Computed values

Formula; Symmetry; System; Theory; Net moment [μB per atom]; experiment
Sb2V2P3Cl3; Pmm2; at 1.5 GPa; GGA-PBEsol; 0.37; -
VLi₄O₄; I-4, #82; -; GGA-PBE; 0.11; -
ZrMoTi2O8; C222; -; GGA-PBE; 0.16; -
NiFe; R-3m, #166; -; optB86b-vdW; 1.53; NiFe (alloy, Fm-3m): saturation moment per atom = 1.64 μB (magnetic induction)
IrNiCl₆; C2, #5; -; DFT-LDA; 0.13; -
P3-type VNaS₂; -; -; r2SCAN meta-GGA; 0.50; -
NiSiF₆; P4/mmm, #123; -; rev-vdW-DF2; 0.15; -
Ru₂SrBaO₆; Imm2, #44; -; GGA-PBE; 0.39; -
CrCsS₂O₈; P321, #150; -; PBE+U; 0.00; CrCsS2O8 (P-3): saturation moment per atom = 0.25 μB (powder, 1.8 K, magnetisation against field)
Pb2FeNbO6; Pmm2; spins ferromagnetic; GGA-PBEsol; 0.39; -
FeScCsF₆; Imma, #74; -; r2SCAN meta-GGA; 0.00; -
ilmenite TiFeO3; R-3; +3% biaxial strain in the (0001) plane; vdW-DF-C09; 0.80; -
MnCoLuSi₂; I-4m2, #119; -; LAK; 0.69; -
CoLuSi; Pnma, #62; -; GGA-PBE; 0.00; -
GaMnNi₂; Fm-3m, #225; ε_biax = +4.5% in the (111) plane; GGA-PBE; 1.07; unstrained GaMnNi2 (Fm-3m): saturation moment per atom = 1.05 μB
Ni₃Co₃Fe₂; P-4m2, #115; ε_biax = -1% in the (001) plane; DFT-LDA; 1.41; -